K<sub>2</sub>Cd<sub>2</sub>PSb [P3m1] | PET-MAD-S 1.6 (machine-learned potential) | volume per atom 34.8 Å3/atom
NbTaN<sub>2</sub> [Pmm2] | PBEsol | volume per atom 10.7 Å3/atom
Al<sub>6</sub>P<sub>5</sub>As [P-4m2] | PBEsol | volume per atom 20.9 Å3/atom
Cd<sub>2</sub>ZnS<sub>3</sub> [Imm2] | SevenNet-0+D3(BJ) (machine-learned potential) | volume per atom 23.2 Å3/atom
Zn3InAlO6 [R3m], +0.5% biaxial strain in the (0001) plane | r²SCAN | volume per atom 11.6 Å3/atom
Hf<sub>3</sub>Al<sub>3</sub>C<sub>5</sub> [P6<sub>3</sub>/mmc], under biaxial strain of +1% in the (0001) plane | CHGNet 0.3.0 (machine-learned potential) | volume per atom 12.2 Å3/atom
In8SeSTe6 [Cmm2], +1% uniaxial strain along [001] | PET-MAD-S 1.6 (machine-learned potential) | volume per atom 32.0 Å3/atom
TaMn<sub>2</sub> Laves phase | PBEsol | volume per atom 12.7 Å3/atom; vs experimental value: volume 13.26 Å³/atom (diffraction)
SrZrGaSb [Amm2] | PBE | volume per atom 27.6 Å3/atom
W<sub>4</sub>Se<sub>7</sub>S [Cm], under biaxial strain of -2% in the (001) plane | GFN1-xTB (tight binding) | volume per atom 18.0 Å3/atom
NaAgCl2 [R-3m] | PBE+D3(BJ) | volume per atom 21.5 Å3/atom
Pb<sub>2</sub>SnS<sub>2</sub>Te [Imm2] | PBEsol | volume per atom 27.6 Å3/atom